First-principles data

| Crystal | Space group | System | Method | Remark | Calculated band gap [eV] | experiment |
|---|---|---|---|---|---|---|
| shcherbinaite (vanadium pentoxide) | - | on the r2SCAN+rVV10 structure | HSE06 with spin-orbit coupling | - | 3.26 | band gap 2.06 eV (powder, diffuse reflectance) |
| wolframite InTaO4 | P2/c | on the r2SCAN structure | r2SCANh | - | 5.13 | - |
| Ba3Er2P4S16 | Pbcn | on the r2SCAN structure | G0W0@HSE06 | 4f levels left out | 4.37 | - |
| lead germanate | P3, trigonal | - | HSE06, corrected for spin-orbit coupling | - | 3.46 | band gap 3.2 eV (single crystal, approximate) |
| cesium mercury iodide Cs2Hg3I8 | Cm, monoclinic | on the r2SCAN+rVV10 structure | evGW0 | - | 3.53 | - |
| hexaindium heptasulfide | P2_1/m, monoclinic | on the r2SCAN structure | CAM-B3LYP | - | 3.27 | band gap 0.64 eV (single crystal, electrical conductivity and Hall coefficient against temperature) |
| infinite-layer LaNiO2 | - | - | DFT-r2SCAN | - | 0.00 | - |
| zinc-blende AlP | F-43m | on the r2SCAN structure | r2SCAN's gap plus its shift to 300 K, by r2SCAN's harmonic phonons, and in part a learned potential's expansion of a structure that it relaxed and DFT didn't | - | 1.77 | band gap 2.52 eV (zincblende, 300 K, indirect) |
| LiV3O8 | P21/m | - | r2SCAN0 | - | 4.07 | - |
| vacancy-ordered double perovskite rubidium hexabromostannate | Fm-3m, cubic | - | DFT-PBEsol | - | 1.15 | - |
| strontium ytterbium niobium oxide Sr2YbNbO6 | P2_1/c, monoclinic | - | B3LYP | - | 4.59 | - |
| TlAsSe2 | P21/c | - | PBE0 | it relaxed far from the starting structure | 2.43 | - |
| jeppeite (potassium hexatitanate) | C2/m, monoclinic | on the r2SCAN structure | HLE17 | - | 2.91 | band gap 3.5 eV (powder) |
| Ba2GaSe4 | P21/c | on the r2SCAN+rVV10 structure | G0W0@r2SCAN | - | 2.53 | band gap 1.63 eV (UV/vis/NIR diffuse reflectance) |
| sodium chloride | - | - | r2SCAN+D3 | - | 6.09 | band gap 8.9 eV |
| sodium peroxide | P-62m, hexagonal | - | r2SCANh | - | 3.59 | - |
| CsTa3O6(SeO3)2 | P-3m1 | - | PBE0 | - | 4.97 | - |
| holmium orthoferrite | Pnma, orthorhombic | - | B3LYP | 4f levels left out | 3.54 | band gap 2.07 eV (orthorhombic GdFeO3-type perovskite, powder, 300 K, UV-Vis-NIR absorption) |
| Heusler Ru2TiSn | Fm-3m | - | vdW-DF-cx | - | 0.00 | - |
| FeSi-type manganese monosilicide | - | on the r2SCAN structure | DFT-HSE06 | - | 0.00 | band gap 0 eV (a metal, no gap) |
| Dy4GaSbS9 | Aea2, orthorhombic | on the r2SCAN structure | LC-ωPBE | 4f levels left out | 7.91 | band gap 2.58 eV (orthorhombic) |
| cubic tin telluride | - | on the r2SCAN structure | LC-ωPBE | - | 3.53 | band gap 0.18 eV (NaCl type, 300 K) |
| hexagonal chromium disilicide | - | - | B3LYP | - | 1.73 | band gap 0.35 eV |
| potassium antimonide KSb | P2_1/c, monoclinic | - | DFT (LDA) | - | 0.71 | band gap 0.9 eV |
| K3SmGa3B12S12I | P6_322, hexagonal | on the r2SCAN structure | LC-ωPBE | 4f levels left out | 8.53 | optical gap 2.35 eV (diffuse reflectance) |
| vacancy-ordered double perovskite cesium tellurium bromide | Fm-3m, cubic | on the r2SCAN+rVV10 structure | an optimally tuned hybrid with spin-orbit coupling | - | 3.26 | optical gap 2.68 eV (powder, UV-visible absorption) |
| Na2CdGe2Se6 | Cc, monoclinic | on the r2SCAN+rVV10 structure | B3LYP | it relaxed far from the starting structure | 2.72 | - |
| Ce15B8N25 | R-3c, rhombohedral | - | HSEsol | - | 0.42 | - |
| potassium silver vanadium oxide KAg11V4O16 | Pbca, orthorhombic | on the r2SCAN structure | G0W0@HSE06 | - | 2.52 | - |
| Ba3ThSe7 | Imm2 | - | DFT-PBE | - | 0.91 | - |
| BaGa2Ge2O8 | P2_1/c, monoclinic | - | PBE0 | - | 6.07 | - |
| Tl2O3 | Ia-3 | on the r2SCAN structure | mBJ | - | 0.40 | band gap 1.4 eV (degenerate n-type) |